InGaAlN3 in Cm, No. 8 | GGA-PBE | volume: 12.7 Å3/atom
In4Sb3As in P3m1 | GGA-PBE | volume: 35.0 Å3/atom
Li3Os3PdO8 in R-3m, No. 166 | r²SCAN | volume: 10.3 Å3/atom
MgZn3O4 in P3m1, -1% uniaxial strain along [0001] | rigid-ion Morse (force field) | volume: 11.7 Å3/atom
TbCo7O12 in Im-3 | PBE+U | volume: 9.2 Å3/atom
TaRuIrCo in Pmmm, No. 47 | DFT-LDA | volume: 13.4 Å3/atom
ordered Si0.5Ge2.5N4 in Pm, No. 6 | PET-MAD-S 1.6 (machine-learned potential) | volume: 12.0 Å3/atom
MnNi2Al in Fm-3m, No. 225, -1.5% strain applied along the [001] axis | GGA-PBEsol | volume: 11.6 Å3/atom
VW2Mo3C6 in P3m1, No. 156 | GGA-PBE | volume: 10.3 Å3/atom
AlInO3 in R-3c, No. 167 | r²SCAN | volume: 9.9 Å3/atom
MoPdSi in F-43m, No. 216 | PET-OMat-S (machine-learned potential) | volume: 17.2 Å3/atom
Al2PAs in R3m, at 8 GPa | PET-OMAD-S (machine-learned potential) | volume: 19.8 Å3/atom
zinc-blende CdTe in F-43m, -1% biaxial strain in the (001) plane | r²SCAN | volume: 34.7 Å3/atom [experiment: unstrained CdTe (F-43m): volume = 34.01 Å³/atom (diffraction)]
Si3Ge2Sn in P3m1, No. 156, +0.5% strain applied along the [0001] axis | GFN1-xTB (tight binding) | volume: 24.2 Å3/atom
Sn3Se2Te in Immm, No. 71 | PET-OMAD-S (machine-learned potential) | volume: 27.9 Å3/atom
ordered Hf0.5Zr0.5O2 in I41/a, No. 88 | MACE-MPA-0+D3(BJ) (machine-learned potential) | volume: 11.3 Å3/atom
SrPbNd4O8 in Amm2, No. 38, biaxial ε_∥ = +3%, (010) plane | GGA-PBE | volume: 17.6 Å3/atom
AgV5O8 in Pmna, No. 53 | PBE+U | volume: 11.9 Å3/atom
Li2Ba2PAs in Pmm2, No. 25 | GGA-PBE | volume: 26.6 Å3/atom
TiN (titanium nitride) in P63/mmc, No. 194, +2% strain applied along the [11-20] axis | GGA-PBEsol | volume: 9.7 Å3/atom [experiment: unstrained TiN (Fm-3m): volume = 9.49 Å³/atom (diffraction)]
In2TeS in R-3m | PET-MAD-S 1.6 (machine-learned potential) | volume: 26.3 Å3/atom
Sr2FeCoO6 in Fm-3m | DFT-LDA | volume: 10.4 Å3/atom
Bi2O2Se (bismuth oxyselenide) in I4/mmm, No. 139, biaxial ε_∥ = +0.8%, (110) plane | GGA-PBEsol | volume: 18.5 Å3/atom [experiment: unstrained Bi2O2Se (I4/mmm): volume = 18.49 Å³/atom (diffraction)]
AlBN2 in P3m1, No. 156, biaxial ε_∥ = +1.5%, (0001) plane | GGA-PBEsol | volume: 8.4 Å3/atom
rock-salt thorium monocarbide | rVV10 | volume: 19.6 Å3/atom
In2GaP2As in P3m1, No. 156 | GFN1-xTB (tight binding) | volume: 25.1 Å3/atom
Ag3Bi2SbS6 in P-3m1 | SevenNet-l3i5 (machine-learned potential) | volume: 22.3 Å3/atom
ordered In0.5Al1.5O3 in Pm, No. 6 | r²SCAN | volume: 10.8 Å3/atom
ordered Ge0.25Si0.75 in P-4m2, No. 115, biaxial ε_∥ = +1%, (100) plane | GGA-PBE | volume: 21.6 Å3/atom
InLiO in P4/mmm, No. 123 | PET-MAD-S 1.6 (machine-learned potential) | volume: 13.2 Å3/atom
MgAg4Cd2Sn in R-3m, No. 166 | GGA-PBE | volume: 20.0 Å3/atom
CrMnO4 in Cmmm, -0.75% uniaxial strain along [100] | GGA-PBEsol | volume: 9.1 Å3/atom [experiment: unstrained CrMnO4 (Cmcm): volume = 12.84 Å³/atom (298 K, diffraction)]